A15 Zr3Au
functional: r2SCANh
formation energy: -0.37 eV/atom

C15 HfZn2 (Fd-3m, no. 227)
functional: BEEF-vdW
formation energy: -0.19 eV/atom

Li2ZrF6 (P-31m)
functional: revPBE+D3
formation energy: -3.37 eV/atom

half-Heusler HfNiSn (F-43m)
functional: vdW-DF3-opt2
formation energy: -0.65 eV/atom

GaBr3 (P2_1/c, no. 14)
functional: PET-OMATPES (a learned potential that was trained on r2SCAN), at its own relaxed structure and not DFT's
formation energy: -0.94 eV/atom
measured: GaBr3 (phase not stated): formation enthalpy -92.4 kcal/mol (298 K)

FeB-type HfSi (Pnma)
functional: BEEF-vdW
formation energy: -0.79 eV/atom
measured: formation enthalpy -142.26 kJ/mol

M'-YTaO4 (P2/c)
functional: r²SCAN
formation energy: -3.56 eV/atom
measured: formation enthalpy -2067 kJ/mol (M' monoclinic, powder, 298 K, oxide melt solution calorimetry with literature oxide enthalpies)

W5Si3-type Cr5Si3
functional: vdW-DF3-opt2
formation energy: -0.29 eV/atom
measured: formation enthalpy -280 kJ/mol (298 K)

Ag5IO6 (R-3c)
functional: r2SCAN+D4
formation energy: -0.30 eV/atom

H3PO4 (P2_1/c, no. 14)
functional: optB88-vdW
formation energy: -1.57 eV/atom
measured: formation enthalpy -1279 kJ/mol (single crystal, 298.15 K, relative to white phosphorus)

grossular (Ca3Al2Si3O12)
functional: rVV10
formation energy: -3.21 eV/atom
measured: formation enthalpy -6640 kJ/mol (grossular, 298.15 K)

γ'-MoC (P63/mmc)
functional: HSEsol
formation energy: 0.07 eV/atom
measured: MoC (phase not stated): formation enthalpy -2 kcal/mol (298 K)

Na2Ti2As2O (I4/mmm, no. 139)
functional: r²SCAN
formation energy: -1.44 eV/atom

rock-salt CaO (Fm-3m)
functional: r2SCAN+D3
formation energy: -3.30 eV/atom
measured: formation enthalpy -634.92 kJ/mol (lime, 298.15 K)

Tl2TeBr6 (P4/mnc)
functional: HSEsol
formation energy: -0.63 eV/atom

Li2In2GeS6 (Cc)
functional: BEEF-vdW
formation energy: -0.80 eV/atom

chalcopyrite CuInS2 (I-42d, no. 122)
functional: rev-vdW-DF2
formation energy: -0.52 eV/atom
measured: formation enthalpy -222 kJ/mol (give or take 0.034, from 902 to 1,110 K, by Knudsen-cell mass spectrometry)

B33 HfPt (Cmcm, no. 63)
functional: PET-OMat (a learned potential that was trained on PBE), at its own relaxed structure and not DFT's
formation energy: -1.15 eV/atom
measured: formation enthalpy -226 kJ/mol (experimental value quoted from Gachon et al.)

alpha-SrSiO3 (C2/c, no. 15)
functional: r²SCAN
formation energy: -3.29 eV/atom
measured: formation enthalpy -1633.9 kJ/mol (298 K)

zircon-type LuVO4 (I4_1/amd, no. 141)
functional: HSE06
formation energy: -3.10 eV/atom

Heusler Mn2VGa (Fm-3m, no. 225)
functional: r2SCAN+rVV10
formation energy: -0.32 eV/atom

forsterite (Mg2SiO4) (Pnma)
functional: HSE06
formation energy: -2.93 eV/atom
measured: formation enthalpy -2172 kJ/mol, or -3.216 eV/atom (orthorhombic, 298 K)

B2 RuAl (Pm-3m)
functional: HSE06
formation energy: -0.82 eV/atom
measured: formation enthalpy -120 kJ/mol

ScAu (Pm-3m, no. 221)
functional: BLYP
formation energy: -0.89 eV/atom
measured: formation enthalpy -152 kJ/mol